According to DFT (r2SCAN), YMn2Cu (space group R3m, rhombohedral) (remark: without LO-TO splitting) has a highest optical phonon frequency at Γ of 335 1/cm.
At the MACE-MPA-0 (machine-learned potential) level, Ba2Lu2O5 (space group P4/mmm, tetragonal) (remark: without LO-TO splitting) shows a highest optical phonon frequency at Γ of 691 1/cm.
At the DFT (r2SCAN) level, Sc2InAl2N5 (space group R-3m, rhombohedral) (-3.6% (0001) biaxial strain) (remark: without LO-TO splitting) shows a highest optical phonon frequency at Γ of 785 1/cm.
According to MACE-MPA-0 (machine-learned potential), Cs4GaI5 (space group I4, tetragonal) (remark: without LO-TO splitting) has a highest optical phonon frequency at Γ of 110 1/cm.
According to DFT-PBEsol, HfSiO4 (space group I41/amd) (+2% biaxial strain in the (110) plane) (remark: without LO-TO splitting) has a highest optical phonon frequency at Γ of 977 1/cm. Measurements on unstrained HfSiO4 (I41/amd) find a highest zone-centre phonon of 1018 cm⁻¹ (Raman spectroscopy).
At the HSE06+D3(BJ) level, Ta2CSe2 (space group R-3m, rhombohedral) (remark: without LO-TO splitting) shows a highest optical phonon frequency at Γ of 625 1/cm.
According to r²SCAN+D3(BJ), HfSSe (space group P3m1, trigonal) (at 1.5 GPa) (remark: without LO-TO splitting) has a highest optical phonon frequency at Γ of 332 1/cm.
At the DFT-PBEsol level, CaCu2O4 (space group I41/a) (remark: without LO-TO splitting) shows a highest optical phonon frequency at Γ of 680 1/cm.
At the MACE-MPA-0 (machine-learned potential) level, Si5C2Ge3 (space group R3m, rhombohedral) (at 2 GPa) (remark: without LO-TO splitting) shows a highest optical phonon frequency at Γ of 686 1/cm.
According to BLYP, Li2MgZnBi2 (space group P-4m2, tetragonal) (remark: without LO-TO splitting) has a highest optical phonon frequency at Γ of 288 1/cm.
At the rVV10 level, HfSeTe (space group C2/m) (remark: without LO-TO splitting) shows a highest optical phonon frequency at Γ of 193 1/cm.
According to DFT-PBEsol, rock-salt radium selenide (remark: without LO-TO splitting) has a highest optical phonon frequency at Γ of 94 1/cm.